K2BiSbTe4 [C2/m] / DFT (PBE) / computed E_gap: 0.91 eV
GaAs, (10-10) film, about 10 Å thick / DFT-LDA / computed E_gap: 0.88 eV
tetragonal PbBi [P4/mmm, no. 123], (110) face, 15.0 Å film / r2SCAN+SOC / computed E_gap: 0.00 eV
vacancy-ordered double perovskite Cs2TeCl6 [Fm-3m] / DFT (PBEsol) / computed E_gap: 2.71 eV; vs experiment: optical gap 2.51 eV (powder, optical absorption edge)